* LaB6 (Pm-3m): PBE0 C33 496 GPa, C44 88.2 GPa, C66 88.2 GPa [experiment: C44 90.1 GPa (single crystal, 300 K, sound velocity)]
* Pb5Ge3O11 (lead germanate) (P3): RPBE isotropic shear modulus 15.7 GPa, effective isotropic Young modulus Y 38.2 GPa, polycrystalline Poisson's ratio ν 0.216, C11 49.2 GPa, C12 17.2 GPa, C13 6.7 GPa [experiment: shear modulus 23.82 GPa (trigonal, single crystal, 298 K, Hill average of single-crystal constants, adiabatic, ultrasonic pulse), Poisson's ratio 0.249 (trigonal, single crystal, 298 K, Hill average of single-crystal constants, adiabatic, ultrasonic pulse), C11 67.8 GPa (298 K, ultrasonic pulse superposition), C12 25.7 GPa (298 K, ultrasonic), C13 18.9 GPa (298 K, ultrasonic)]
* cubic silicon nitride: r2SCANh calculated direct gap Eg^dir 4.83 eV [experiment: band gap 4.8 eV (cubic spinel, powder, soft X-ray absorption and emission spectroscopy)]
* KF (Fm-3m): PET-MAD (a learned potential that was trained on r2SCAN), at its own relaxed structure and not DFT's mean atomic volume 18.8 Å^3/atom [experiment: volume 19.11 Å³/atom (diffraction)]